DFT results

compound & space group & case & method & atomic volume [Å³ per atom] & measured \\
\hline
Zn2MoO4(Se0.5Te0.5O3) & P21 & random alloy & r²SCAN & 14.0 & - \\
Cu2HgSiSe1.5S2.5 & Pmn21 & random alloy & r²SCAN & 20.4 & - \\
wurtzite CoO & - & - & r²SCAN+U & 11.9 & CoO (Fm-3m): volume 9.71 Å³/atom (diffraction) \\
Nb3Se4 & P63/m & - & r²SCAN & 22.0 & volume 21.48 Å³/atom (diffraction) \\
LiInCl4 & C2/m & - & r²SCAN+rVV10 & 22.9 & - \\
Al2.5Ru1.5C3 & R-3m & random alloy & r²SCAN & 11.7 & - \\
Hg0.933Ti0.067Se & F-43m & random alloy & r²SCAN+rVV10 & 28.9 & - \\
CaTb5Al3 & P63/mcm & - & r²SCAN & 26.7 & - \\
HfTi4N4 & I4/m & - & r²SCAN & 10.9 & - \\
barite (BaSO4) & - & - & r²SCAN & 14.5 & volume 14.46 Å³/atom (diffraction) \\
Ti5VC6 & C2/m & - & r²SCAN & 9.9 & - \\
Mg2Ge0.943C0.057 & Fm-3m & random alloy & r²SCAN & 21.1 & - \\
CoNb3S6 & P6322 & - & r²SCAN & 17.5 & - \\
Cr1.25V3.75Si3 & I4/mcm & random alloy & r²SCAN & 12.7 & - \\
PuTeCl & P21/m & - & r²SCAN+rVV10 & 32.3 & - \\
Ti0.75V0.25O2 & Pbca & random alloy & r²SCAN & 10.6 & - \\